Compound & Symmetry & Case & Method & Remark & Result & measured \\
\hline
AlB2N2P & Cm & - & PET-MAD-S 1.6+D3(BJ) (machine-learned potential) & - & shear modulus (Hill average) 46.41 GPa; Young's modulus (Hill average) 117.6 GPa; Poisson's ratio (Hill average) 0.267; longitudinal speed of sound in a polycrystal 8.018 km/s; transverse speed of sound in a polycrystal 4.520 km/s; elastic Debye temperature 634.9 K & - \\
orthorhombic GaCuSSe & Pmm2, orthorhombic & - & PET-MAD-S 1.6 (machine-learned potential) & - & shear modulus (Hill average) 32.02 GPa; Young's modulus (Hill average) 83.69 GPa; Poisson's ratio (Hill average) 0.307; longitudinal speed of sound in a polycrystal 4.780 km/s; transverse speed of sound in a polycrystal 2.523 km/s; elastic Debye temperature 308.6 K & - \\
Al & - & - & EAM (force field) & - & shear modulus (Hill average) 32.24 GPa; Young's modulus (Hill average) 85.38 GPa; energy relative to the P63/mmc structure -11.93 meV/atom; Poisson's ratio (Hill average) 0.324; longitudinal speed of sound in a polycrystal 6.734 km/s; transverse speed of sound in a polycrystal 3.434 km/s & shear modulus 25 GPa (approximate), Young's modulus 70 GPa (thin rod), Poisson's ratio 0.34 (bulk), longitudinal speed of sound 6320 m/s (acoustic wave velocities), transverse speed of sound 3.08 km/s (293 K, isotropic solid) \\
α-quartz SiO$_{2}$ & P3$_{2}$21, trigonal & - & LDA & - & shear modulus (Hill average) 34.33 GPa; Young's modulus (Hill average) 83.64 GPa; elastic constant C11 73.97 GPa; elastic constant C12 30.49 GPa; elastic constant C13 26.98 GPa & shear modulus 45 GPa (quartz), Young's modulus 76 GPa (quartz, single crystal, whisker, tensile along whisker axis), C11 86.74 GPa (quartz, single crystal, 298 K), C12 6.7 GPa (α-quartz, single crystal, approximately constant field), C13 12 GPa (α quartz, single crystal) \\
hexagonal AgLi$_{2}$F$_{3}$ & P6$_{3}$/mcm, hexagonal & - & WC & - & shear modulus (Hill average) 21.87 GPa; Young's modulus (Hill average) 59.23 GPa; energy relative to the P-3m1 structure 65.91 meV/atom; Poisson's ratio (Hill average) 0.354 & - \\
orthorhombic SnPb$_{3}$Se$_{4}$ & Cmmm, orthorhombic & - & LDA & - & shear modulus (Hill average) 34.30 GPa; Young's modulus (Hill average) 86.27 GPa; Poisson's ratio (Hill average) 0.258; longitudinal speed of sound in a polycrystal 3.574 km/s; transverse speed of sound in a polycrystal 2.042 km/s; elastic Debye temperature 226.2 K & - \\
InGaB2N4 & P-42m & - & SevenNet-l3i5+D3(BJ) (machine-learned potential) & - & shear modulus (Hill average) 111.8 GPa; Young's modulus (Hill average) 285.0 GPa; elastic constant C11 296.5 GPa; elastic constant C12 149.8 GPa; elastic constant C13 158.2 GPa; elastic constant C33 390.1 GPa & - \\
cubic VC & Fm$\bar{3}$m, cubic & using the TaC cell parameters & PET-OMat-S (machine-learned potential) & - & shear modulus (Hill average) 85.53 GPa; Young's modulus (Hill average) 205.9 GPa; elastic constant C11 171.2 GPa; elastic constant C12 88.25 GPa; elastic constant C44 138.3 GPa; Poisson's ratio (Hill average) 0.204 & unstrained VC (B1, Fm-3m): Young's modulus 434 GPa; unstrained VC (cubic, Fm-3m): Poisson's ratio 0.22 \\
orthorhombic ordered Sc$_{0.5}$In$_{0.5}$N & Pna2$_{1}$, orthorhombic & - & PET-OMAD-S (machine-learned potential) & - & shear modulus (Hill average) 42.50 GPa; Young's modulus (Hill average) 115.5 GPa; Poisson's ratio (Hill average) 0.359; longitudinal speed of sound in a polycrystal 6.058 km/s; transverse speed of sound in a polycrystal 2.839 km/s; elastic Debye temperature 387.7 K & - \\
ScAlN2 & R-3m & - & GGA-PBE & - & shear modulus (Hill average) 154.4 GPa; Young's modulus (Hill average) 374.9 GPa; elastic constant C11 445.2 GPa; elastic constant C12 122.4 GPa; elastic constant C13 81.08 GPa & - \\
rhombohedral NbTaNa$_{2}$O$_{6}$ & R$\bar{3}$, rhombohedral & - & MACE-MPA-0 (machine-learned potential) & - & shear modulus (Hill average) 52.51 GPa; Young's modulus (Hill average) 139.3 GPa; elastic constant C11 252.2 GPa; elastic constant C12 68.05 GPa; elastic constant C13 81.51 GPa; elastic constant C33 236.2 GPa & - \\
rhombohedral GeO$_{2}$ & R32, rhombohedral & - & GGA-PBE & - & shear modulus (Hill average) 13.23 GPa; Young's modulus (Hill average) 35.88 GPa; elastic constant C11 47.22 GPa; elastic constant C12 22.29 GPa; elastic constant C13 38.32 GPa & GeO2 (amorphous, vitreous): Young's modulus 43.3 GPa (298 K); GeO2 (rutile, P42/mnm): shear modulus 150.9 GPa (293 K, Hill average of single-crystal elastic constants, ultrasonic pulse) \\
rhombohedral La$_{2}$Se$_{3}$ & R$\bar{3}$m, rhombohedral & - & LDA & - & shear modulus (Hill average) 10.22 GPa; Young's modulus (Hill average) 27.40 GPa; elastic constant C11 73.72 GPa; elastic constant C12 24.59 GPa; elastic constant C13 14.82 GPa & - \\
trigonal SnSi$_{2}$C$_{3}$ & P3m1, trigonal & - & SevenNet-l3i5 (machine-learned potential) & - & shear modulus (Hill average) 80.30 GPa; Young's modulus (Hill average) 204.2 GPa; elastic constant C11 276.1 GPa; elastic constant C12 117.2 GPa; elastic constant C13 54.65 GPa; elastic constant C33 334.6 GPa & - \\
cubic ordered Ge$_{2.5}$Sn$_{0.5}$N$_{4}$ & F$\bar{4}$3m, cubic & - & SevenNet-0 (machine-learned potential) & - & shear modulus (Hill average) 91.36 GPa; Young's modulus (Hill average) 238.8 GPa; elastic constant C11 269.1 GPa; elastic constant C12 174.2 GPa; elastic constant C44 141.4 GPa & - \\
wurtzite InSb & P63mc & - & SevenNet-0 (machine-learned potential) & - & shear modulus (Hill average) 12.79 GPa; Young's modulus (Hill average) 34.43 GPa; elastic constant C11 54.68 GPa; elastic constant C12 30.34 GPa; elastic constant C13 25.66 GPa; elastic constant C33 62.13 GPa & InSb (F-43m): shear modulus 22.1 GPa (isotropic average of measured elastic constants); InSb (zincblende, F-43m): Young's modulus 61.9 GPa (isotropic polycrystal average) \\
tetragonal ZrHfSi$_{2}$O$_{8}$ & I$\bar{4}$m2, tetragonal & - & MACE-MPA-0 (machine-learned potential) & - & shear modulus (Hill average) 96.75 GPa; Young's modulus (Hill average) 251.0 GPa; elastic constant C11 367.4 GPa; elastic constant C12 68.65 GPa; elastic constant C13 140.3 GPa; elastic constant C33 459.0 GPa & - \\
tetragonal CdLi$_{2}$SiSe$_{4}$ & I$\bar{4}$, tetragonal & - & r²SCAN & - & shear modulus (Hill average) 15.55 GPa; Young's modulus (Hill average) 40.81 GPa; elastic constant C11 50.57 GPa; elastic constant C12 24.43 GPa; elastic constant C13 31.77 GPa & - \\
hexagonal Hg$_{9}$Co$_{2}$K & P6/mmm, hexagonal & - & PET-OMat-S (machine-learned potential) & - & shear modulus (Hill average) 10.99 GPa; Young's modulus (Hill average) 29.56 GPa; elastic constant C11 50.73 GPa; elastic constant C12 35.66 GPa; elastic constant C13 19.57 GPa; elastic constant C33 41.58 GPa & - \\
Zn5SSe3Te & Imm2 & - & PET-OMAD-S (machine-learned potential) & - & shear modulus (Hill average) 28.01 GPa; Young's modulus (Hill average) 72.96 GPa; Poisson's ratio (Hill average) 0.302; longitudinal speed of sound in a polycrystal 4.330 km/s; transverse speed of sound in a polycrystal 2.304 km/s; elastic Debye temperature 270.4 K & - \\
tetragonal ScYN$_{2}$ & P4/mmm, tetragonal & - & LDA & - & shear modulus (Hill average) 148.3 GPa; Young's modulus (Hill average) 356.0 GPa; elastic constant C11 391.9 GPa; elastic constant C12 103.4 GPa; elastic constant C13 96.83 GPa; elastic constant C33 404.1 GPa & - \\
monoclinic Sc$_{3}$InO$_{6}$ & Cm, monoclinic & - & MACE-MPA-0 (machine-learned potential) & - & shear modulus (Hill average) 51.76 GPa; Young's modulus (Hill average) 138.6 GPa; Poisson's ratio (Hill average) 0.339; longitudinal speed of sound in a polycrystal 6.849 km/s; transverse speed of sound in a polycrystal 3.382 km/s; elastic Debye temperature 484.7 K & - \\
fcc Fe & Fm$\bar{3}$m, cubic & - & GGA-PBEsol & not the ground state; doubtful & shear modulus (Hill average) 189.1 GPa; Young's modulus (Hill average) 468.5 GPa; elastic constant C11 453.1 GPa; elastic constant C12 222.1 GPa; elastic constant C44 263.1 GPa; Poisson's ratio (Hill average) 0.239 & Young's modulus 120 GPa (austenite (fcc), 1185 K, dynamic technique), C11 154 GPa (γ (fcc), single crystal, 1428 K, adiabatic, approximate), C12 122 GPa (γ (fcc), single crystal, 1428 K, adiabatic, approximate), C44 77 GPa (γ (fcc), single crystal, 1428 K, adiabatic, approximate); Fe (α bcc, Im-3m): shear modulus 82 GPa; Fe (α, Im-3m): Poisson's ratio 0.28 (293 K) \\
cubic Lu$_{4}$PN$_{3}$ & Pm$\bar{3}$m, cubic & - & PET-MAD-S 1.6 (machine-learned potential) & - & shear modulus (Hill average) 127.2 GPa; Young's modulus (Hill average) 293.2 GPa; elastic constant C11 333.0 GPa; elastic constant C12 44.67 GPa; elastic constant C44 117.0 GPa; Poisson's ratio (Hill average) 0.153 & - \\